1. alpha-Si3N4 (space group P31c): DFT (PBEsol) lattice constant a 7.774 Å, lattice constant c 5.635 Å, density 3.160 g/cm³, mean distance to the nearest neighbour 1.732 Å, shortest distance from N to its first shell of neighbours 1.726 Å, longest distance from N to its first shell of neighbours 1.753 Å [experiment: a = 7.759, c = 5.613 Å (α), density 3.18 g/cm³ (α hexagonal, theoretical density)]
2. SrTiO3 (space group P4mm), on the lattice of BaTiO3: rev-vdW-DF2 calculated smallest direct gap 2.426 eV [experiment: unstrained SrTiO3 (cubic perovskite): smallest direct gap 3.75 eV (298 K, Gamma-Gamma)]
3. TiZrAs2 (space group P3m1, #156), P3m1 order with 32% unlike pairs: BLYP density of states within about 0.4 eV of the Fermi level 0.557 states/eV per atom, energy relative to the P-6m2 order with 27% unlike pairs -0.150 meV/atom
4. B1 ZrN: r2SCAN meta-GGA volume 12.1 Å³ per atom [experiment: volume 11.99 Å³/atom (diffraction)]
5. SnZrTe (space group P4/nmm, #129), on the lattice of ZrGeTe: DFT (PBE) bulk modulus 136 GPa
6. AgCuHgI4 (space group P222): GFN1-xTB (tight binding) (remark: doubtful) mean electron effective mass 0.27 electron masses
7. Ti3WO8 (space group C2/m, #12), +2.25% biaxial strain in the (010) plane, other dimensions held: DFT-LDA (remark: doubtful) energy relative to the unstrained cell 17.71 meV/atom, mean in-plane stress, positive in tension 11.27 GPa
8. Ga3Al4P5As2 (space group R3m, #160): DFT (PBEsol) formation energy -0.47 eV per atom